| compound | theory | cell volume per atom [Å³/atom] | measured |
|---|---|---|---|
| orthorhombic barium diiodide | PET-OMAD-S+D3(BJ) (machine-learned potential) | 38.2 | volume 42.18 Å³/atom (diffraction) |